{"formula": "β-Zr2N2S", "case": "neutral Zr vacancy (VZr), 40 atoms per supercell, pure elements as reference", "xc": "SevenNet-l3i5 (machine-learned potential)", "formation energy [eV]": 9.99}
{"formula": "ordered Sc0.6In0.4N", "sg": "No. 139", "xc": "DFT-PBEsol", "computed smallest direct gap [eV]": 0.489}
{"formula": "tetragonal zircon BVO", "case": "(110) surface, 5.2 Å thick", "xc": "DFT-PBEsol", "ionization potential [eV]": 7.75}
{"formula": "TiPtSe2Te2", "sg": "Pm", "xc": "r2SCAN+rVV10", "density of states within about 0.4 eV of the Fermi level [states/eV per atom]": 0.227}
{"formula": "tin platinum sulfide (SnPtS4)", "sg": "No. 74", "xc": "SCAN", "electron effective mass [m_e]": 0.45}
{"formula": "ordered Sc0.5Al0.5N", "sg": "No. 156", "case": "Al-site Si (SiAl), with 11.1% silicon", "xc": "DFT-PBE", "remark": "doubtful", "net spin moment of the cell [μB]": 0.482, "largest spin moment on one atom [μB]": 0.037}
{"formula": "beta-gallium(III) oxide", "case": "(100) surface, 6.0 Å thick", "xc": "DFT-PBEsol", "mean distance to the nearest neighbour [Å]": 1.866, "distance between the film's outermost nuclei [Å]": 4.103, "shortest distance between two atoms [Å]": 1.851}
{"formula": "GeSn2SiO8", "sg": "Pmmm", "xc": "DFT-PBE", "density [g/cm³]": 6.035, "mean distance to the nearest neighbour [Å]": 1.902, "lattice constant a [Å]": 3.035, "lattice constant b [Å]": 6.424, "lattice constant c [Å]": 6.579, "mean distance from Si to its 6 nearest neighbours [Å]": 1.874}
{"formula": "TaPtAs2Br2", "sg": "No. 6", "case": "2D form, 1-layer-thick film", "xc": "PBE+D3(BJ)", "mean distance to the nearest neighbour [Å]": 2.594, "height between the outermost atoms [Å]": 4.369, "lattice constant a [Å]": 3.463, "lattice constant b [Å]": 5.796}
{"formula": "wurtzite magnesium oxide", "case": "Mg-site Al (AlMg), on 1 of 18 sublattice sites", "xc": "DFT (LDA)", "computed widest gap near the Fermi level [eV]": 3.012, "computed gap between filled and empty levels [eV]": 0.000, "lab value": "undoped MgO (Fm-3m): band gap = 7.7 eV (approximate)"}
{"formula": "zirconium ditelluride", "sg": "No. 164", "case": "2D form, 3-layer-thick film", "xc": "DFT (LDA)", "work function [eV]": 5.17}
{"formula": "half-Heusler ScPdSb", "case": "(110) surface, 8.9 Å thick", "xc": "BLYP", "ionization potential [eV]": 3.56}
{"formula": "KScSTe", "sg": "R3m", "case": "(11-20) surface, 8.1 Å film", "xc": "DFT-PBEsol", "computed band gap [eV]": 1.57}
{"formula": "ordered Sn0.5Si0.5O2", "sg": "No. 7", "case": "(010) surface, 10.7 Å thick", "xc": "DFT-PBEsol", "mean distance to the nearest neighbour [Å]": 1.686, "distance between the film's outermost nuclei [Å]": 9.313, "shortest distance between two atoms [Å]": 1.608}
{"formula": "TiSiN2O", "sg": "Cc", "xc": "DFT-PBE", "density [g/cm³]": 2.768, "mean distance to the nearest neighbour [Å]": 1.719, "lattice constant a [Å]": 9.607, "lattice constant b [Å]": 5.845, "lattice constant c [Å]": 5.127, "β of the conventional cell [°]": 90.07}
{"formula": "ZrSnSSe3", "sg": "Cm", "case": "sheet, 1 layer", "xc": "DFT (LDA)", "electron affinity [eV]": 5.38}
{"formula": "cubic cesium hexafluoroaluminate", "sg": "No. 225", "case": "(110) surface, 13.0 Å thick", "xc": "DFT-PBEsol", "surface energy [J/m2]": 0.23}
{"formula": "InGa2Al2SbAs4", "sg": "Cm", "xc": "DFT-PBE", "remark": "doubtful: the gap is so narrow that the bands may be inverted", "hole mass (harmonic mean over directions) [m_e]": 0.068}
{"formula": "titanium monoselenide", "sg": "No. 62", "case": "(100) surface, 9.6 Å thick", "xc": "DFT-PBEsol", "mean distance to the nearest neighbour [Å]": 2.488, "distance between the film's outermost nuclei [Å]": 9.809, "shortest distance between two atoms [Å]": 2.451}
{"formula": "TiSiC2", "sg": "No. 156", "case": "neutral C vacancy (VC) (site 2 of 6), 36 atoms per supercell, pure elements as reference", "xc": "DFT-PBEsol", "remark": "doubtful", "formation energy [eV]": 0.82}
{"formula": "titanium gallium arsenide (Ti2GaAs3)", "sg": "No. 187", "case": "neutral Ga vacancy (VGa), 24 atoms per supercell, pure elements as reference", "xc": "DFT-PBE", "formation energy [eV]": 0.24}
{"formula": "silicon carbide", "sg": "No. 166", "xc": "MEAM (force field)", "volume [Å³/atom]": 9.8, "lab value": "SiC (27-layer polytype, R3m): volume = 10.34 Å³/atom (diffraction)"}
{"formula": "ordered TaAs0.5P0.5", "sg": "No. 44", "case": "(010) surface, 5.1 Å thick", "xc": "DFT-PBE", "density of states within about 0.2 eV of the Fermi level [states/eV per atom]": 0.814}
{"formula": "ordered AlTe0.5Se0.5", "sg": "No. 186", "case": "Se-site P (PSe), on 1 of 8 sublattice sites", "xc": "DFT-r2SCAN", "remark": "doubtful: the moment doesn't fit the electron count, so bands are partly filled on this k-mesh", "computed widest gap near the Fermi level [eV]": 0.744, "computed gap between filled and empty levels [eV]": 0.000}
{"formula": "ordered AlAs0.2Sb0.8", "sg": "No. 160", "case": "(11-20) surface, 6.4 Å thick", "xc": "DFT-PBE", "remark": "doubtful", "work function [eV]": 5.01}
{"formula": "alpha-quartz silica", "sg": "No. 154", "case": "(0001) surface, 9.1 Å thick", "xc": "DFT-PBE", "remark": "doubtful: it includes the strain energy of another functional's geometry", "surface energy [J/m2]": 2.26, "lab value": "SiO2 (quartz, P3121): mean surface energy = 0.78 J/m² (powder)"}
{"formula": "MoSTe", "sg": "No. 164", "case": "2D form, 1-layer-thick film", "xc": "PBE+D3(BJ)", "cleavage energy [J/m2]": 0.57}
{"formula": "ordered Sn0.75Si0.25SSe", "case": "2D form", "xc": "DFT-r2SCAN", "hole mass (harmonic mean over directions) [m_e]": 0.543, "mean in-plane Young's modulus of the sheet [N/m]": 74.95}
{"formula": "FeCoNi intermetallic", "sg": "No. 107", "case": "neutral Ni vacancy (VNi), 27 atoms per supercell, pure elements as reference", "xc": "SevenNet-0 (machine-learned potential)", "remark": "doubtful: it relaxed to a cell whose proportions differ from the given one's by over 8%", "formation energy [eV]": 1.01}
{"formula": "barium disilicide", "sg": "No. 191", "xc": "DFT-PBEsol", "lattice constant a [Å]": 4.092, "lattice constant c [Å]": 5.013, "density [g/cm³]": 4.420, "mean distance to the nearest neighbour [Å]": 2.723, "shortest distance between two atoms [Å]": 2.363, "lab value": "a = 4.39, c = 4.83 Å (diffraction); BaSi2 (orthorhombic BaSi2 type, Pnma): density = 3.54 g/cm³"}
{"formula": "ordered Zr0.5Ti0.5N", "sg": "No. 59", "xc": "PET-OMat-S (machine-learned potential)", "volume [Å³/atom]": 10.9}
{"formula": "ordered Sn0.5Ge0.5Se", "sg": "No. 26", "xc": "rev-vdW-DF2", "volume [Å³/atom]": 25.3}